Calculated properties

Crystal, Symmetry, Case, Theory, Remark, Result, experiment
delafossite cuprous aluminate, R-3m, "+2% uniaxial strain along [0001], other dimensions held", LAK, -, CBM effective mass 0.67 m₀, -
Li2YbErF8, I-4, -, SevenNet-0 (machine-learned potential), -, average volume per atom 12.2 Å³/atom, -
ordered Ge0.6Sn0.4Se0.2Te0.8, Cm, -, DFT-PBEsol, doubtful: it relaxed to a cell whose proportions differ from the given one's by over 8%, average volume per atom 27.2 Å³/atom, -
L10 CoPt, P4/mmm, +1% uniaxial strain along [001], DFT-PBEsol, -, lattice parameter along the a axis 2.648 Å; cell parameter along the c axis 3.706 Å; mass density 16.23 g/cm³; average nearest-neighbor distance 2.634 Å; shortest Pt–neighbor distance in the first coordination shell 2.634 Å; largest Pt–ligand distance in the first coordination shell 2.648 Å, "unstrained CoPt (P4/mmm): a = 2.691, c = 3.684 Å (diffraction); unstrained CoPt (phase not stated): density 15.7 g/cm³ (X-ray density)"
Pb4CdS3Se2, R3m, -, AM05, doubtful: it includes the strain energy of another functional's geometry, E_f -0.54 eV/atom, -
IrNi7, Fm-3m, -, DFT-PBEsol, -, electronic DOS in a window of about ±0.2 eV centered on the Fermi energy 1.801 states/eV per atom; spin polarization ratio near the Fermi energy -47.82 %; shear modulus (VRH average) 111.1 GPa; Young's modulus (Voigt–Reuss–Hill average) 289.1 GPa; elastic stiffness c11 334.7 GPa; elastic stiffness c12 195.9 GPa, -
Ca4Cu3Zn, Pmm2, -, AM05, -, average volume per atom 23.3 Å³/atom, -
C12H11Cl3CoN6, P-1, at 1 GPa, RS-DDH, -, calculated Eg 4.85 eV, -
UWN4, P4/mmm, "+1.5% biaxial strain in the (001) plane, other dimensions held", SevenNet-l3i5 (machine-learned potential), without LO-TO splitting, maximum zone-center phonon frequency (no LO-TO splitting) 618 cm-1, -
C10H22Cl4Se2Sn, C2/c, at 1 GPa, MACE-MPA-0+D3(BJ) (machine-learned potential), -, average volume per atom 11.6 Å³/atom, "C10H22Cl4Se2Sn (C2/c) at ambient pressure: volume 11.67 Å³/atom (120 K, diffraction)"
CS2, Pbcn, -, optB88-vdW, doubtful, CBM effective mass 1.35 m₀, -
CSe2 (carbon diselenide), P42/mnm, at 0.5 GPa, rVV10, doubtful, harmonic average of the effective mass of holes over crystal directions 0.768 m₀, -
Ti2TaNbNi2Ga10, I4/mmm, -, SevenNet-l3i5 (machine-learned potential), -, E_f -0.25 eV/atom, -
ordered Cd0.5Zn0.5PbO2, Imm2, at 5 GPa, DFT-PBEsol, -, CBM effective mass 0.56 m₀, -
Ga4As3Bi, P-43m, -, DFT-r2SCAN, -, mass density 5.946 g/cm³; average nearest-neighbor distance 2.511 Å; lattice parameter along the a axis 5.839 Å, -
CdZn3S4, P-4m2, -, r2SCAN-L, -, E_f -0.89 eV/atom, -
Cs2MnF5, P4/mmm, -, PBEsol+DMFT, not the ground state, largest long-lived d-shell local moment in the paramagnetic state 3.919 Bohr magnetons; maximum instantaneous local moment of a d shell 3.969 Bohr magnetons, -
Al2TeO6, P-31m, +3% biaxial strain in the (11-20) plane, DFT-HSE06, -, calculated minimum direct energy gap 3.281 eV; harmonic average of the effective mass of holes over crystal directions 0.969 m₀; strain energy per atom 24.30 meV per atom; average of the two in-plane principal stresses (tension taken as positive) 13.73 GPa, -
CuInSn6, R-3, -3.6% uniaxial strain along [1-100], BEEF-vdW, doubtful, electronic DOS in a window of about ±0.2 eV centered on the Fermi energy 0.411 states/eV per atom, -
MgScZr, I4mm, -, MS0, -, average volume per atom 23.6 Å³/atom, -
Hf4TiMo, Amm2, at 8 GPa, DFT-PBEsol, -, average volume per atom 18.5 Å³/atom, -
Pd6AuCu2Sn3, Pmmm, -, r2SCAN+SOC, -, electronic DOS in a window of about ±0.4 eV centered on the Fermi energy 0.426 states/eV per atom, -
ordered Al0.2Ga0.8Sb0.6As0.4, R3m, -, DFT-r2SCAN, -, electronic DOS in a window of about ±0.2 eV centered on the Fermi energy 0.025 states/eV per atom, -
Ca3Au2AgTl3, P-62m, -, PET-OMAD-S (machine-learned potential), -, minimum optical phonon frequency ω_min at the Γ point (imaginary modes negative) 50.82 cm-1, -
PbHg3S2Se2, Pmm2, Amm2 order, mTASK, -, CBM effective mass 0.55 m₀, -
PdS2, Pnnm, +1.2% biaxial strain in the (100) plane, DFT (LDA), -, electronic DOS in a window of about ±0.2 eV centered on the Fermi energy 0.543 states/eV per atom, -
ZrS2 (zirconium disulfide), P63mc, -1% biaxial strain in the (0001) plane, SCAN+rVV10, -, calculated minimum direct energy gap 1.964 eV, -
CdAl2O4 (cadmium aluminate), P21/m, +1% biaxial strain in the (001) plane, DFT-r2SCAN, -, strain energy per atom 1.360 meV per atom; average of the two in-plane principal stresses (tension taken as positive) 2.790 GPa, -
N (nitrogen), Immm, at 4.5 GPa, DFT (LDA), -, average volume per atom 12.5 Å³/atom, -
Ti3Nb3Pt2, R32, -, MS0, -, electronic DOS in a window of about ±0.2 eV centered on the Fermi energy 0.589 states/eV per atom, -
Zn3Se2Te, I-4m2, +1% uniaxial strain along [100], DFT-r2SCAN, -, harmonic average of the effective mass of holes over crystal directions 0.269 m₀; median photon energy hν for optical transitions 5.463 eV; strain energy per atom 0.597 meV per atom; σ_uniaxial (tensile > 0) 0.732 GPa, -
Au7Ag2, P-31m, -, DFT (LDA), -, electronic DOS in a window of about ±0.2 eV centered on the Fermi energy 0.256 states/eV per atom, -